First-principles data

Ti3AlC [Pm-3m] | LAK | V/N: 14.9 Å³ per atom
full-Heusler SnPd$_{2}$Y | PBEsol | V/N: 18.7 Å³ per atom; vs experiment: volume = 18.96 Å³/atom (diffraction)
anti-CdI2-type Ag$_{2}$F | RPBE | V/N: 16.6 Å³ per atom; vs experiment: volume = 14.56 Å³/atom (diffraction)
alpha-Ti [P63/mmc] | GFN1-xTB (tight binding) | V/N: 18.2 Å³ per atom; vs experiment: volume = 17.66 Å³/atom (diffraction)